Simulation summary

## CoPdSi2 (P2_1), +0.8% (001) biaxial strain
PET-OMat-S (machine-learned potential) results
atomic volume: 12.7 Å^3/atom

## Sc5AlN6 (P-3m1)
DFT-PBEsol results
C44: 152.9 GPa
isotropic Poisson ratio (VRH): 0.207
polycrystalline longitudinal sound velocity: 9.945 km s⁻¹
vt (polycrystal): 6.045 km s⁻¹
ΘD (elastic): 903.1 K

## SrBi2Ta2O9 (I4/mmm), at 2 GPa
AM05 results
direction-averaged hole mass mh (harmonic mean): 1.520 mₑ

## CdS (F-43m), fixed CdSe cell
PET-OMAD-S (machine-learned potential) results
remark: without LO-TO splitting
ω_max(Γ): 180 cm-1
experimental value: CdS (F-43m): highest zone-centre phonon = 246 cm⁻¹ (film, 4.1 nm, 100 K, in situ resonant Raman)

## SiGe9 (Cm)
PET-OMAD-S (machine-learned potential) results
lowest q = 0 optical phonon frequency ν_opt (minus sign if imaginary): 69.62 cm-1

## FeCoPtNi (Pmmm), +1.5% uniaxial strain along [010]
RPBE results
total magnetic moment per atom: 1.40 μB/atom
experimental value: unstrained FeCoPtNi (alloy, Fm-3m): saturation moment per atom = 1.452 μB (50 K, isothermal magnetization)

## SnSe2, sheet, on the lattice of PtSe2
DFT-PBEsol results
electron affinity (EA): 5.09 eV

## Ag (Im-3m)
DFT (LDA) results
average DOS within approximately ±0.2 eV of the Fermi level: 0.271 states/eV per atom
mean carrier speed at the Fermi energy: 14.03 10⁵ m/s

## beta-ZnP2O6, +1% [100] uniaxial strain
DFT-PBEsol results
average electron effective mass: 0.52 mₑ

## Au3Ag2Cu2Al2 (P3m1)
MACE-MPA-0 (machine-learned potential) results
atomic volume: 15.9 Å^3/atom

## chalcopyrite ZnSnAs2 (I-42d), at 6 GPa
DFT (r2SCAN) results
lowest q = 0 optical phonon frequency ν_opt (minus sign if imaginary): 56.69 cm-1

## Ru2Co (C2/c), on the lattice of Ru2Rh
DFT-PBE results
average DOS within approximately ±0.2 eV of the Fermi level: 1.164 states/eV per atom
degree of spin polarisation around EF: -7.06 %
largest atomic spin magnetic moment: 0.995 Bohr magnetons

## epsilon-CoSi, under +4.5% shear between [001] and [110]
DFT-PBE results
ΔE vs. the undeformed cell: 8.273 meV/atom
shear stress: 5.433 GPa

## ScPb2BiO6 (Fm-3m)
DFT-PBE results
lowest q = 0 optical phonon frequency ν_opt (minus sign if imaginary): -174.8 cm-1

## ZrTi2CoSi4 (Pm)
DFT-PBEsol results
average Co-site bond length (6 nearest neighbors): 2.331 Å

## Ge3Si (P6_3mc), -0.8% (0001) biaxial strain
Tersoff (force field) results
lowest q = 0 optical phonon frequency ν_opt (minus sign if imaginary): 74.75 cm-1

## tetragonal HfO2
DFT-PBE results
remark: doubtful: it includes the strain energy of another functional's geometry
E − E_fluorite: -35.55 meV/atom

## Rb4TiSe4 (P-43m)
DFT (LDA) results
atomic volume: 33.4 Å^3/atom

## Ba4Zn2AsPBi2 (Cm)
DFT-PBE results
remark: doubtful
direction-averaged hole mass mh (harmonic mean): 0.277 mₑ

## PbPS3, two-dimensional (2D) nanosheet, isotropic in-plane strain of +1%
hybrid DFT (HSE06) results
calculated direct gap Eg,dir: 2.898 eV

## WS2 (P63/mmc), +3% biaxial strain in the (0001) plane, other dimensions held
PBE+D3(BJ) results
calculated direct gap Eg,dir: 1.479 eV
experimental value: unstrained WS2 (P63/mmc): smallest direct gap = 1.98 eV (300 K, A exciton transition energy, exciton binding not added)

## WMoTe4 (P21/m), -2.4% biaxial strain in the (001) plane
rVV10 results
average DOS within approximately ±0.4 eV of the Fermi level: 0.296 states/eV per atom
mean biaxial stress (tension positive): -3.700 GPa

## AlB2-type TiB2
DFT-PBE results
atomic volume: 8.6 Å^3/atom
experimental value: volume = 8.55 Å³/atom (diffraction)

## BaPbTi2O6 (P4/mmm), -0.75% biaxial strain in the (001) plane
LAK results
remark: doubtful: it includes the strain energy of another functional's geometry
ΔE vs. the undeformed cell: 9.323 meV/atom